Calculated properties

At the PBEsol+DMFT level, WMoS3Se in P3m1 (+3.6% uniaxial strain along [0001]) shows a max. long-lived d moment (PM state) of 0.000 μ_B and a max. d-shell μ_inst of 1.729 μ_B.
According to r2SCAN+rVV10, rhombohedral Ga3Al2P4Sb in R3m, rhombohedral has a ΔE_f of -0.48 eV per atom.
At the r²SCAN level, rhombohedral SrIn2PbCl6 in R3, rhombohedral shows a static relative permittivity of 18.6.
At the r²SCAN level, monoclinic ScB3N4 in Pm, monoclinic shows a lowest Γ-point phonon frequency excluding acoustic modes (imaginary reported as negative) of -115.4 cm⁻¹.
At the OFR2 level, tetragonal Li2CdSiSe4 in I-4, tetragonal shows a ΔE_f of -0.86 eV per atom.
According to r²SCAN, cubic Li3N in Pm-3m, cubic (-1% uniaxial strain parallel to [001]) has a volume per atom of 14.3 Å^3/atom. Experiment gives unstrained Li3N (P6/mmm) a volume of 11.36 Å³/atom (diffraction).
At the PET-OMat-S (machine-learned potential) level, rhombohedral PbHg3SeTe3 in R3m, rhombohedral shows a ΔE_f of -0.17 eV per atom.
According to r²SCAN, tetragonal TiRhAl5 in P4/mmm, tetragonal has an ab-plane electron-phonon resistivity at 300 K of 13.54 μΩ-cm, a phonon-limited resistivity along the c axis at 300 K of 17.83 μΩ-cm, an EPC constant λ of 0.357 and an electronic MFP λ_e (T = 300 K) of 10.74 nm.
At the HSE06+D3(BJ) level, Mg2Ga2Se5 in P-3m1 shows a calculated minimum vertical band gap of 1.460 eV.
At the SevenNet-l3i5 (machine-learned potential) level, trigonal Ti2Os in P-3m1, trigonal (remark: without LO-TO splitting) shows a highest Γ-point phonon frequency of 258 cm⁻¹.
At the PET-OMat-S (machine-learned potential) level, rhombohedral SrZrO3 in R-3, rhombohedral shows a direction-averaged lattice contribution to the thermal conductivity at 300 K of 5.921 W m-1 K-1, a 300 K lattice thermal conductivity (LTC) transverse to the c axis of 6.293 W m-1 K-1, a lattice thermal conductivity κ_L along c at 300 K of 5.177 W m-1 K-1 and an average κ_L at 300 K (isotopically pure) of 5.949 W m-1 K-1. In experiments on SrZrO3 (Pnma), the thermal conductivity is 0.0226 W/(cm K) (ceramic, 298.2 K, 88% dense).
At the rVV10 level, rhombohedral WSTe in R3m, rhombohedral (ε_biax = -1% in the (0001) plane) shows a calculated minimum vertical band gap of 1.477 eV.